Calculated properties

At the LDA level, Mg2LaAg (F-43m) shows an elastic constant C44 of 27.34 GPa, a Poisson's ratio (Hill average) of 0.327, a longitudinal speed of sound in a polycrystal of 3.991 km/s, a transverse speed of sound in a polycrystal of 2.025 km/s and an elastic Debye temperature of 238.6 K.
At the SevenNet-l3i5+D3(BJ) (machine-learned potential) level, Al2NP (Pmc2_1, #26) shows a bulk modulus of 114 GPa.
At the PBEsol level, Ba2SrInC (P4/mmm, #123) (at the lattice parameters of Ba2SrInO) shows a density of states within about 0.2 eV of the Fermi level of 1.523 states/eV per atom, a Drude plasma energy (mean over directions) of 4.499 eV, a Drude plasma energy (in the basal plane) of 4.592 eV, a Drude plasma energy (along c) of 4.308 eV, a resistivity times mean free path, ρλ (mean over directions) of 10.29 10⁻¹⁶ Ω m² and a resistivity times mean free path, ρλ (in the basal plane) of 10.14 10⁻¹⁶ Ω m².
At the r²SCAN level, Mg3Al (Fmmm, #69) shows a volume of 20.7 Å³ per atom.
According to PBEsol, NaCuSe (Cmcm, #63) has a static permittivity of 11.4.
At the PBEsol level, zinc-blende CdSe (F-43m) (+3% uniaxial strain along [110]) shows a volume of 28.3 Å³ per atom. Experimentally, unstrained CdSe (P63mc) has a volume of 28.05 Å³/atom (diffraction).
At the r²SCAN level, Be3ZnTe4 (P-43m, #215) shows an energy of formation of -0.47 eV per atom.
According to r²SCAN, Ca4PNBr2 (P2/m, #10) has a density of 3.190 g/cm³, a mean distance to the nearest neighbour of 2.696 Å, a lattice constant a of 6.896 Å, a lattice constant b of 3.961 Å, a lattice constant c of 7.340 Å and a β of the conventional cell of 108.6 °.
At the PBE0 level, NaAg3Br3I (P4/mmm) shows a volume of 26.5 Å³ per atom.
According to WC, CsRb3Se2 (P-4m2) (remark: without LO-TO splitting) has a top optical phonon of 107 cm⁻¹.
According to HSE06+D3(BJ), MoWNb2S4Se4 (Pmm2) (remark: doubtful: the cell and its end members may not have kept one structure) has an energy of mixing from MoNbS2Se2 and WNbS2Se2 in the P-6m2 structure of -1.552 meV/atom.
According to r2SCAN+D3(BJ), VN2S6 (R3) (+2.25% biaxial strain in the (0001) plane, other dimensions held) has a lowest optical phonon at the zone centre (negative if imaginary) of 122.9 cm⁻¹.
According to Stillinger-Weber (force field), Zn6SeSTe4 (I222) (-2.4% biaxial strain in the (010) plane, other dimensions held) (remark: doubtful: it relaxed to a cell whose proportions differ from the given one's by over 8%; without LO-TO splitting) has a top optical phonon of 407 cm⁻¹.
According to PBEsol, ScGa (Cmcm) has a lowest optical phonon at the zone centre (negative if imaginary) of 106.1 cm⁻¹, an electron-phonon coupling constant λ of 0.335 and an electrons' mean free path at 300 K of 4.526 nm.
At the CHGNet 0.3.0+D3(BJ) (machine-learned potential) level, cubic CaSiO3 perovskite (Pm-3m, #221) shows a volume of 9.1 Å³ per atom. Experimentally, CaSiO3 (P-1) has a volume of 13.36 Å³/atom (diffraction).
At the PBEsol level, AlBN2 (R3m, #160) (uniaxial strain ε = +1.6% along [0001]) shows an energy relative to the unstrained cell of 4.085 meV/atom and a uniaxial stress, positive in tension of 10.04 GPa.
At the PBEsol level, Mo2Ru4CuAl (R-3m, #166) shows a density of states within about 0.2 eV of the Fermi level of 0.288 states/eV per atom, a shear modulus (Hill average) of 94.68 GPa, a Young's modulus (Hill average) of 254.8 GPa, an elastic constant C11 of 422.6 GPa, an elastic constant C12 of 221.2 GPa and an elastic constant C13 of 186.6 GPa.
According to HSE06, Co3PtN (Pm-3m, #221) (ε_biax = -1% in the (001) plane) has a volume of 11.3 Å³ per atom.
At the PBEsol level, AgInTe2 (I-42d, #122) (pressurized to 0.5 GPa) (remark: without LO-TO splitting) shows a top optical phonon of 168 cm⁻¹. In the lab, AgInTe2 (I-42d) at ambient pressure shows a highest zone-centre phonon of 168 cm⁻¹ (far-infrared reflectivity).
At the r²SCAN level, In4GaAs3Sb2 (R3m) (at 1.5 GPa) (remark: without LO-TO splitting) shows a top optical phonon of 228 cm⁻¹.
According to HSE06, Ti7Ge (Pm-3) (on the lattice of V7Ge) has a lowest optical phonon at the zone centre (negative if imaginary) of -84.33 cm⁻¹.
According to HSE06, TiCrSn2O8 (Immm, #71) has a largest spin moment on one atom of 2.046 μB.
At the HSE12s level, MgZr2Cu (P4mm, #99) shows a density of states within about 0.2 eV of the Fermi level of 0.370 states/eV per atom and a mean Fermi velocity of 4.996 10⁵ m/s.
At the rev-vdW-DF2 level, HfZrPtSe6 (P3m1) (+0.5% biaxial strain in the (0001) plane) shows a volume of 24.5 Å³ per atom.